First-principles data

* FeB-type hafnium monosilicide, under biaxial strain of -1% in the (001) plane: PET-MAD-S 1.6 (machine-learned potential) strain energy per atom 3.343 meV/atom, mean in-plane normal stress in the tension-positive convention -3.229 GPa
* gold thallium hydride AuTlH$_4$ in Cmmm, orthorhombic: rev-vdW-DF2 (remark: doubtful) cell parameter along the b axis 7.196 Å
* WMoS2Se2 in Pm, +3% uniaxial strain along [100]: PBE+D3(BJ) (remark: without LO-TO splitting) maximum zone-center phonon frequency (no LO-TO splitting) 421 cm⁻¹
* scandium aluminum nitride ScAl$_2$N$_3$ in P3m1, trigonal, under biaxial strain of -1% in the (0001) plane: PET-OMat-S (machine-learned potential) strain energy per atom 2.762 meV/atom, mean in-plane normal stress in the tension-positive convention -3.788 GPa
* InAl$_2$ intermetallic in I4/mmm, tetragonal: PBEsol heat of formation 0.11 eV/atom
* Pd$_2$Ga intermetallic in P$\bar{6}$2m, hexagonal: WC calculated bandgap 0.00 eV
* rubidium gold indium iodide Rb$_2$AuInI$_6$ in Fm$\bar{3}$m, cubic: HSE06 calculated bandgap 0.00 eV
* cadmium zinc tin oxide CdZnSn$_2$O$_6$ in R3, rhombohedral: PBE (remark: doubtful: it includes the strain energy of another functional's geometry) heat of formation -1.41 eV/atom
* yttrium scandium aluminum nitride Y$_2$ScAlN$_4$ in R$\bar{3}$m, rhombohedral: LDA heat of formation -1.84 eV/atom
* yttrium hafnate pyrochlore, uniaxially strained by -1% along [001]: r²SCAN atomic volume 12.8 Å3/atom
* α-Si3N4 in P31c: PBE atomic volume 10.7 Å3/atom; vs experiment: volume 10.49 Å³/atom (diffraction)
* scandium arsenate in I$\bar{4}$, tetragonal: r²SCAN atomic volume 22.5 Å3/atom